DFT results

As measured, CdSnO3 (perovskite type, Pnma) has a density of 7.615 g/cm³ (X-ray cell volume). PBE gives CdSnO3 (C2/m) a crystallographic density D_x of 6.580 g/cm³, a mean NN distance of 2.097 Å, a cell length b of 3.315 Å, a c lattice constant of 6.879 Å, a ∠(a, c) of the conventional cell of 100.9 deg and a Cd–neighbour distance averaged over the 4 closest atoms of 2.222 Å. PBEsol predicts that KAg3Se2 (C2/m) has an enthalpy of formation of -0.39 eV/atom. r2SCAN predicts that a neutral O vacancy (3-fold site) in InCu7O4 (C2/m) (24-atom cell) has an average outward relaxation of the first-neighbor shell around the defect of -0.237 Å and a largest displacement magnitude among host-lattice atoms of 0.545 Å. PBE predicts that Hg2As3I (C2/c, monoclinic) has a shortest interatomic contact of 2.467 Å. LDA gives a (100) film of Nb2Mo3 (about 13 Å thick ({211} on the underlying cubic axes)) a DOS within ~0.2 eV of E_F of 0.762 states/eV per atom. PBEsol gives CoFe(11-20) (P-6m2, hexagonal) (3.6 Å slab) a surface energy γ of 2.70 J/m2. PBEsol predicts that Ta2Pt2SSe7 (Pm, monoclinic) has a DOS within ~0.4 eV of E_F of 0.362 states/eV per atom. rev-vdW-DF2 gives MgPbO2 (P4mm) an enthalpy of formation of -1.85 eV/atom. r2SCAN predicts that NbMoCo6 (P-6m2, hexagonal) (remark: doubtful: a missing or small moment may come from starting with too little spin, or none) has a unit cell dimension a of 5.084 Å and a c lattice constant of 4.076 Å. Measurements on undoped WSe2 (2H, P63/mmc) find a band gap of 1.2 eV. PBEsol predicts that the neutral selenium vacancy in 2H-tungsten diselenide (P6_3/mmc, hexagonal) (supercell size: 24 atoms) has a calculated largest gap near E_F of 0.505 eV and a calculated HOMO-LUMO energy gap ΔE_HL of 0.505 eV. r2SCAN gives Ga3PAs2 (Imm2) an enthalpy of formation of -0.48 eV/atom. In the lab, bulk GeO2 (rutile, P42/mnm) shows a band gap of 4.68 eV. r2SCAN gives the (110) surface of rutile GeO2 (P42/mnm) (9.5 Å film) a calculated E_g^dir of 1.698 eV. In experiments on GaP (F-43m), the smallest direct gap is 2.78 eV (zincblende, 300 K, at zone centre). PBE+D3 predicts that zinc-blende GaP (F-43m) has a calculated E_g^dir of 1.786 eV. rVV10 predicts that WMo3S8 (P-6m2, hexagonal) has a unit cell dimension a of 3.215 Å and a c lattice constant of 24.88 Å. PBE+D3 gives Al2AsBi (R3m) (remark: doubtful: it includes the strain energy of another functional's geometry) an enthalpy of formation of -0.13 eV/atom. HSE06@PBE gives γ-zinc chloride a calculated electronic band gap of 5.24 eV. rev-vdW-DF2 predicts that an isolated sheet of SnGeBi4Te8 (C2/m, monoclinic) (1-layer-thick film) has an enthalpy of formation of -0.17 eV/atom. LDA gives an arsenic-for-sulfur substitution in rock salt magnesium sulfide (1 out of 16) a calculated largest gap near E_F of 2.065 eV and a calculated HOMO-LUMO energy gap ΔE_HL of 0.000 eV. PBEsol predicts that Hf3ZrTi2C3N3 (P31m, trigonal) has an enthalpy of formation of -1.28 eV/atom. PBE predicts that CdFeO2 (R-3m, rhombohedral) (remark: doubtful) has a DOS within ~0.4 eV of E_F of 0.612 states/eV per atom. PBEsol gives the neutral molybdenum vacancy in ZrMo2 (I4_1/amd, tetragonal) (24-atom supercell at -0.8% (001) epitaxial strain) a DOS within ~0.4 eV of E_F of 0.843 states/eV per atom. rev-vdW-DF2 predicts that brucite-type CdH2O2 has a direction-averaged hole mass m_h (harmonic mean) of 1.176 m₀. PBEsol predicts that a (11-20) slab of dicalcium nitride (Ca2N) (R-3m, rhombohedral) (3.6 Å slab) (remark: doubtful) has a DOS within ~0.2 eV of E_F of 0.350 states/eV per atom. PBEsol predicts that Cu2ICl (P-4m2) has a crystallographic density D_x of 5.392 g/cm³, a mean NN distance of 2.390 Å, an I–neighbour distance averaged over the 4 closest atoms of 2.547 Å and a Cl–neighbour distance averaged over the 4 closest atoms of 2.338 Å. PBEsol gives O substituting for N (site 3 of 6) in Ga5AlN6 (Cm) (1 in 18) a ΔE_sub of -0.59 eV. PBE predicts that RhCo3 (P-6m2, hexagonal) has a DOS within ~0.4 eV of E_F of 1.044 states/eV per atom, a spin polarisation near the Fermi level of -32.52 % and a maximum local spin moment of 1.826 μB. PBEsol predicts that a (101) slab of beta-copper(I) tetraiodomercurate(II) (I-42m, tetragonal) (5.4 Å slab) has an ionization energy of 5.30 eV. PBE+D3(BJ) predicts that a neutral S vacancy (site 2 of 3) in Mo2S3Se (P3m1) (24-atom cell) has an average outward relaxation of the first-neighbor shell around the defect of -0.025 Å and a largest displacement magnitude among host-lattice atoms of 0.038 Å. PET-MAD-S 1.6 (machine-learned potential) predicts that Al substituting for Sn in Hf2CSn MAX phase (P63/mmc) (1 in 8) has a ΔE_sub of 0.12 eV. SevenNet-0 (machine-learned potential) predicts that a sheet of Mn4Se3Te (Amm2) (1 layer) (remark: doubtful: it includes the strain energy of another functional's geometry) has an enthalpy of formation of -0.29 eV/atom. PBE predicts that HgCdSeTe(11-20) (R3m, rhombohedral) (6.8 Å slab) has a calculated electronic band gap of 1.08 eV. PBEsol gives Ge3Si3C2(11-20) (P3m1, trigonal) (6.7 Å slab) a DOS within ~0.2 eV of E_F of 0.248 states/eV per atom.